Formula, Symmetry, System, Functional, Remark, Computed energy gap [eV], measured
SiO2, Fd-3m, +2.4% uniaxial strain along [111], LDA, -, 6.3, unstrained SiO2 (phase not stated): band gap 9.0 eV (300 K)
AlB3N4, Pmm2, at 0.5 GPa, HSE06@PBE, -, 3.9, -
B2 LuMg, Pm-3m, -, PBE+D3(BJ), -, 0.0, -
CdSc2S4, Aem2, -, PBE, -, 2.3, "CdSc2S4 (spinel, Fd-3m): optical gap 2.3 eV (optical absorption)"
CdCl2-type CoCl2, -, +1.6% uniaxial strain along [11-20], PBE+rVV10L, -, 0.4, "unstrained CoCl2 (R-3m): optical gap 3.35 eV (single crystal, charge-transfer absorption edge)"
ilmenite-type ZnSnO3, -, -, PBE+D3, -, 1.3, "optical gap 3.7 eV (at an unstated temperature, by optical absorption)"
ZrS2, -, 2D sheet, LDA, -, 0.9, -
PbSnCl4, -, 2D sheet, PBEsol, -, 2.4, -
KZn2BO3Cl2, R32, -1.6% biaxial strain in the (0001) plane, r2SCAN, -, 4.3, unstrained KZn2BO3Cl2 (R32): optical gap 6.42 eV (UV absorption edge)
BaMn2As2, I4/mmm, -, r2SCAN, not the ground state, 0.0, "band gap 0.86 eV (single crystal, infrared transmission)"
ScGa2AlN4, Pm, -, GW (G0W0@PBE), -, 3.7, -
Mg4GeSnO8, P2/m, -, LDA+U, -, 3.0, -